Calculated properties

Li₂SiF₆ [#162] by r²SCAN => volume per atom 9.0 Å3/atom
AgGa(SeO3)2 [P-3m1] by r²SCAN => volume per atom 15.9 Å3/atom
zirconium vanadium germanide ZrVGe [#139] by r²SCAN => volume per atom 17.1 Å3/atom
BaAu₂GeSe₄ [#114] by r2SCAN+rVV10 => volume per atom 27.1 Å3/atom
hafnium antimonide HfSb₂ [#140] by r²SCAN => volume per atom 23.9 Å3/atom; vs experiment: HfSb2 (Pnnm): volume = 24.00 Å³/atom (diffraction)
potassium zinc scandium telluride KZnScTe₃ [#65] by r²SCAN => volume per atom 32.4 Å3/atom
LaSb₂Te [#63] by r²SCAN => volume per atom 32.1 Å3/atom
actinium bismuth bromide AcBiBr [#63] by vdW-DF3-opt2 => volume per atom 35.5 Å3/atom
PdAu intermetallic [#166] by r²SCAN => volume per atom 16.2 Å3/atom
Y₂ReTc₃ intermetallic [#194] by r²SCAN => volume per atom 18.4 Å3/atom
Mo₃Ir intermetallic [#223] by GGA-PBEsol => volume per atom 15.1 Å3/atom
hafnium tantalum oxide HfTa₁₂O₂₉ [#119] by r²SCAN => volume per atom 13.1 Å3/atom
Hf₃ZrHg₅ intermetallic [#107] by r2SCAN+rVV10 => volume per atom 20.6 Å3/atom
scandium rhenium carbide Sc₃ReC₄ [#71], non-spin-polarized by r²SCAN => volume per atom 11.6 Å3/atom
TlVO₂F₂ [#38] by r²SCAN => volume per atom 14.9 Å3/atom
silver rhodium sulfide AgRhS₂ [#227] by r²SCAN => volume per atom 16.9 Å3/atom
zirconium gold nitride Zr₃AuN [#140] by r2SCAN+rVV10 => volume per atom 17.4 Å3/atom
AcSbSe [#129] by r²SCAN => volume per atom 30.7 Å3/atom
InTaS2 [R3m] by r²SCAN => volume per atom 21.1 Å3/atom
KNbOCl₄ [#5] by r2SCAN+rVV10 => volume per atom 23.6 Å3/atom
K₃Lu(BO₃)₂ [#62] by r²SCAN => volume per atom 14.1 Å3/atom
cesium silver fluoride Cs₂AgF₃ [#71] by r2SCAN+rVV10 => volume per atom 22.6 Å3/atom
manganese tin fluoride MnSn₂F₆ [#42] by r2SCAN+rVV10 => volume per atom 14.5 Å3/atom
LiCa₂Pt₂ intermetallic [#71] by GGA-PBEsol => volume per atom 20.3 Å3/atom